Simulation summary

PBE run on Si2CGe (space group R3m), -0.5% biaxial strain in the (0001) plane finished: volume = 15.3 A^3/atom
MEAM (force field) run on hcp Ca (space group P63/mmc), started as Cmcm finished: volume = 43.5 A^3/atom [experiment: Ca (Fm-3m): volume 43.63 Å³/atom (299 K, diffraction)]
PBE+D3(BJ) run on NbWS2Se2 (space group P-6m2), +3% biaxial strain in the (0001) plane finished: volume = 20.1 A^3/atom
MEAM (force field) run on γ-TiAl (space group P4/mmm) finished: volume = 16.5 A^3/atom
PET-MAD-S 1.6 (machine-learned potential) run on NaMgAs (space group P4/nmm), -1.5% uniaxial strain along [001] finished: volume = 22.5 A^3/atom [experiment: unstrained NaMgAs (P4/nmm): volume 23.26 Å³/atom (diffraction)]
r²SCAN run on AsTe (space group Fm-3m) finished: volume = 25.7 A^3/atom
PBE run on Hf3GeO8 (space group Cmmm) finished: volume = 10.7 A^3/atom
MACE-MPA-0 (machine-learned potential) run on La5AgPb3 (space group P6_3/mcm), +0.8% biaxial strain in the (10-10) plane finished: volume = 33.0 A^3/atom
PET-MAD-S 1.6 (machine-learned potential) run on TiO2(B) (space group C2/m), +0.75% uniaxial strain along [010] finished: volume = 11.9 A^3/atom [experiment: unstrained TiO2 (P42/mnm): volume 10.39 Å³/atom (diffraction)]
SevenNet-l3i5 (machine-learned potential) run on Y2O3 (space group R-3c), at 2 GPa finished: volume = 14.7 A^3/atom [experiment: Y2O3 (Ia-3) at ambient pressure: volume 14.87 Å³/atom (diffraction)]
PET-OMat-S (machine-learned potential) run on Ni3In2PBr (space group R3m), +1% biaxial strain in the (0001) plane finished: volume = 17.4 A^3/atom
PBE+D3(BJ) run on CaF2 (space group P4/mmm) finished: volume = 13.6 A^3/atom [experiment: CaF2 (Fm-3m): volume 13.50 Å³/atom (100 K, diffraction)]
MACE-MPA-0 (machine-learned potential) run on TaNbO5 (space group Pm), -0.75% uniaxial strain along [100] (remark: doubtful) finished: volume = 14.3 A^3/atom
PBE+D4 run on In4Ga2As3Sb3 (space group Amm2), at 3 GPa finished: volume = 23.0 A^3/atom
PBE run on Sn2Ge2C (space group Cm) finished: volume = 22.6 A^3/atom
PET-OMat-S (machine-learned potential) run on ZrNbTa2Si4 (space group Pmmm), at 3 GPa finished: volume = 16.1 A^3/atom
PET-MAD-S 1.6+D3(BJ) (machine-learned potential) run on In2GaAlN4 (space group P3m1), -1.2% uniaxial strain along [0001] finished: volume = 13.0 A^3/atom
PBE run on LaYO3 (space group P3m1) finished: volume = 15.3 A^3/atom
SevenNet-0+D3(BJ) (machine-learned potential) run on GaAl2B3N6 (space group Cm), +3% uniaxial strain along [100] finished: volume = 8.3 A^3/atom
RPBE run on cubic Ag2O (space group Pn-3m) finished: volume = 19.6 A^3/atom [experiment: volume 17.98 Å³/atom (diffraction)]
PBEsol run on Pb2ZrTiO6 (space group Pmm2), +2.25% biaxial strain in the (010) plane finished: volume = 14.0 A^3/atom
PBE+D3(BJ) run on VPtSe4 (space group P-3m1) finished: volume = 20.0 A^3/atom
r²SCAN run on Ta2Si4CGe5 (space group P3m1) (remark: doubtful: it relaxed to a cell whose proportions differ from the given one's by over 8%) finished: volume = 17.7 A^3/atom
rev-vdW-DF2 run on VSn2S5Se (space group P3m1), -1.6% uniaxial strain along [1-100] finished: volume = 21.5 A^3/atom